Simulation summary

Cd₆TeS₅ (space group P1, #1) / DFT (r2SCAN) / average volume per atom 24 Å³ per atom
K6Hg3O (space group C2/m), at 1 GPa / optPBE-vdW / average volume per atom 35 Å³ per atom
Zr₂GaN (space group Cm, #8) / DFT (r2SCAN) / average volume per atom 16 Å³ per atom
CaPdF₆ (space group Fm-3m, #225) / vdW-DF-cx / average volume per atom 18 Å³ per atom [experiment: CaPdF6 (R-3): volume = 14.18 Å³/atom (diffraction)]
Al4TiSnO10 (space group Amm2) / BEEF-vdW / average volume per atom 11 Å³ per atom
D022 TaAl3 (space group I4/mmm), +1% biaxial strain in the (001) plane / DFT (PBEsol) / average volume per atom 16 Å³ per atom [experiment: unstrained TaAl3 (I4/mmm): volume = 15.75 Å³/atom (293 K, diffraction)]
Rh₃P₃I₄Cl₂ (space group Cm, #8) / DFT-LDA / average volume per atom 23 Å³ per atom
Cd₃S₂Te (space group I-4m2, #119) / PET-OMat-S (machine-learned potential) / average volume per atom 29 Å³ per atom
corundum-type indium(III) oxide (space group R-3c, #167), (11-20) in-plane biaxial strain of -0.75% / DFT (PBEsol) / average volume per atom 13 Å³ per atom [experiment: unstrained In2O3 (R-3c): volume = 12.61 Å³/atom (diffraction)]
HfNbVN3 (space group P312) / optB86b-vdW / average volume per atom 11 Å³ per atom
RaIn2H6 (space group R3m) / DFT (PBEsol) / average volume per atom 19 Å³ per atom
NbTaS3Te (space group P3m1) / DFT-LDA / average volume per atom 20 Å³ per atom
Ti₆In₂N (space group P4/mmm, #123) / DFT (r2SCAN) / average volume per atom 16 Å³ per atom
CaAuH3 (space group R3m) / SG4 / average volume per atom 12 Å³ per atom
BeZnCdTe3 (space group Cc) / DFT (r2SCAN) / average volume per atom 28 Å³ per atom
rubidium aluminum molybdate (space group P-3m1, #164) / DFT (r2SCAN) / average volume per atom 17 Å³ per atom